Benchmark for C2H8N4O4Se (P-1)

Volume
- calculated, r2SCAN+rVV10: 9.26 Å³/atom
- lab: 9.86 Å³/atom (293 K, diffraction)